FeTi4S8 (C2/m): calculated and measured properties

### Volume
| source | value | notes |
|---|---|---|
| r²SCAN | 18.03 Å³/atom | calculated |
| CHGNet 0.3.0 (machine-learned potential) | 16.92 Å³/atom | calculated |
| GGA-PBEsol | 16 Å³/atom | calculated |
| experiment | 17.82 Å³/atom | diffraction |